Computed values

Task: estimate the DFT (PBE) result for rutile TiO2 (P42/mnm) (+3% biaxial strain in the (001) plane) (remark: doubtful).
Answer: m$_e$* 0.84 m₀
Experiment gives unstrained TiO2 (anatase, I41/amd) an electron mass of 1 m_e (smallest effective mass, slightly oxygen-deficient).

Task: estimate the DFT (PBEsol) result for NbTi$_3$Si$_4$ (Pmmm) (-2.4% (001) biaxial strain).
Answer: cell length a 3.464 angstrom, b 4.210 angstrom, unit-cell parameter c 7.753 angstrom, volumetric mass density 5.124 g/cc, avg. NN distance r$_{NN}$ 2.589 angstrom and distance from silicon to the closest atom in its first coordination shell 2.571 angstrom

Q: What does DFT (PBE) give for InAl$_3$Sb$_4$ (Amm2) (uniaxial strain ε = +2% along [001])?
A: The m$_e$* is 0.05 m₀.

Task: estimate the r2SCAN meta-GGA result for Sn2ZrTiO6 (Fm-3m).
Answer: mean atomic volume 13.1 Å^3/atom

Task: estimate the MACE-MPA-0 (machine-learned potential) result for Ag$_3$Cu$_3$Sn$_2$ (Pmm2) (-1% (001) biaxial strain).
Answer: mean atomic volume 17.0 Å^3/atom

Q: What does DFT (PBEsol) give for Ag$_6$Al$_5$GaO$_{12}$ (P$\bar{3}$1m)?
A: The calculated energy band gap is 1.45 eV.

Q: What does DFT (PBEsol) give for InGaN$_2$ (P3m1) (remark: doubtful: it includes the strain energy of another functional's geometry)?
A: The formation energy is -0.21 eV atom⁻¹.

Task: estimate the DFT-LDA result for InCoO$_3$ (Pm$\bar{3}$m).
Answer: electronic DOS in a window of about ±0.2 eV centered on the Fermi energy 0.744 states/eV per atom, near-E$_F$ spin polarization -70.99 % and largest atomic spin magnetic moment 1.227 Bohr magnetons

Task: estimate the WC result for Sr$_3$Sb$_4$ (Fdd2) (remark: doubtful: the gap is so narrow that the bands may be inverted).
Answer: directionally averaged hole effective mass (harmonic mean) 0.700 m₀

Q: What does DFT-LDA give for RuNi2Cu (Cmmm)?
A: The electronic DOS in a window of about ±0.2 eV centered on the Fermi energy is 1.377 states/eV per atom and the mean Fermi speed is 2.424 10⁵ m/s.

Task: estimate the HSE06@PBE result for W$_2$TeO$_9$ (Cmmm).
Answer: calculated energy band gap 2.28 eV

Q: What does DFT (PBE) give for PbGe7 (P3m1) (+1.2% uniaxial strain along [1-100]) (remark: doubtful)?
A: The strain-induced change in total energy is 0.977 meV per atom.

Q: What does DFT (PBE) give for marcasite-type ruthenium diarsenide (uniaxial strain ε = -1.5% along [010]) (remark: without LO-TO splitting)?
A: The highest optical phonon frequency at Γ is 299 cm^-1.

Q: What does DFT (PBEsol) give for nitratine (sodium nitrate) (external pressure of 4 GPa)?
A: The minimum optical phonon frequency ω$_{min}$ at the Γ point (imaginary modes negative) is 36.84 cm^-1.

Task: estimate the r2SCAN meta-GGA result for MoReSe$_4$ (P$\bar{6}$m2).
Answer: electronic DOS in a window of about ±0.2 eV centered on the Fermi energy 0.554 states/eV per atom

Task: estimate the DFT (PBEsol) result for hexagonal yttrium oxysulphide (P$\bar{3}$m1).
Answer: minimum optical phonon frequency ω$_{min}$ at the Γ point (imaginary modes negative) 140.7 cm^-1, average electronic part of the relative permittivity 5.234, static refractive index n(0) averaged over directions 2.288 and optical anisotropy Δn (n$_e$ − n$_o$) -0.022
Measurements on Y2O2S (P-3m1) find a refractive index of 2.16.

Q: What does DFT (PBE) give for K$_2$SnTe$_3$ (Cmce) (-2.25% (010) biaxial strain)?
A: The mean atomic volume is 36.6 Å^3/atom.
In the lab, unstrained K2SnTe3 (Cmce) shows a volume of 36.01 Å³/atom (170 K, diffraction).

Task: estimate the optB88-vdW result for bulk Janus 3R-MoSSe.
Answer: calculated direct gap E$_g$,dir 1.523 eV

Task: estimate the DFT-LDA result for Sr3ZrTi2O9 (P-3m1) (-1.5% uniaxial strain along [0001]).
Answer: directionally averaged hole effective mass (harmonic mean) 1.156 m₀, strain-induced change in total energy 2.222 meV per atom and uniaxial stress (tension positive) -3.694 GPa

Task: estimate the PBE0 result for rock-salt PbTe (Fm-3m).
Answer: calculated direct gap E$_g$,dir 1.701 eV
When PbTe (Fm-3m) is measured, the smallest direct gap is 0.32 eV (rocksalt, 300 K, direct).

Q: What does DFT (PBEsol) give for BaLaGaO4 (I4mm)?
A: The directionally averaged hole effective mass (harmonic mean) is 1.583 m₀.

Q: What does DFT (PBEsol) give for Pb$_3$ZrTi$_2$O$_9$ (Pm) (uniaxial strain ε = +0.8% along [001])?
A: The d$_{max}$ from Ti to its first coordination shell is 2.263 angstrom and the ⟨ε$_⊥$⟩ is -0.198 %.

Q: What does DFT (PBE) give for spinel magnesium indium oxide?
A: The formation energy is -1.88 eV atom⁻¹.

Task: estimate the DFT-LDA result for a 2D sheet of Ge$_2$SeS.
Answer: cell length a 5.518 angstrom, b 5.527 angstrom, avg. NN distance r$_{NN}$ 2.427 angstrom and thickness t measured between outermost atomic centres 2.660 angstrom